Ba2PdTe [R-3m] by HSE06 hybrid DFT → V/N 39 A^3/atom
Cu4Al3 [C2/m] by DFT (PBEsol) → V/N 13 A^3/atom
YCo2Si2 [I4/mmm], at 10 GPa by PET-MAD-S 1.6 (machine-learned potential) → V/N 14 A^3/atom
Mg5Y [P4/mmm, tetragonal] by DFT (PBEsol) → V/N 24 A^3/atom
C8O4Se2 [Pnnm, orthorhombic], P = 1 GPa by r2SCAN+D3(BJ) → V/N 14 A^3/atom; vs experiment: C8O4Se2 (Pnnm) at ambient pressure: volume = 15.39 Å³/atom (diffraction)
Mo2IrO6 [P-3m1], at 7.5 GPa by DFT (PBEsol) (remark: not the ground state) → V/N 10 A^3/atom
Sr6SnO8 [Fm-3m, cubic] by r2SCAN meta-GGA → V/N 17 A^3/atom
Cs2CdGeO4 [I-4] by HSE06 hybrid DFT → V/N 20 A^3/atom
Cd3SeTe2 [I4/mmm, tetragonal] by DFT (PBEsol) → V/N 26 A^3/atom
RbKC2O2 [Cmcm], +1.5% uniaxial strain along [010] by DFT (PBEsol) → V/N 17 A^3/atom
Cs2WI6 [Fm-3m, cubic] by MS-B86bl → V/N 50 A^3/atom
Mg5NiIn [P4/mmm, tetragonal], biaxially strained by -1.5% in the (001) plane by PET-OMat-S (machine-learned potential) → V/N 21 A^3/atom
CaZn2S3 [C2/m, monoclinic] by WC → V/N 18 A^3/atom
AlGaN2 [P3m1, trigonal], under uniaxial strain of +1.2% in the [11-20] direction by MACE-MPA-0+D3(BJ) (machine-learned potential) → V/N 11 A^3/atom
Cu2InGaS4 [I-42m, tetragonal] by DFT (PBEsol) → V/N 19 A^3/atom
Ir3Cu2 [R-3m, rhombohedral] by DFT (PBEsol) → V/N 13 A^3/atom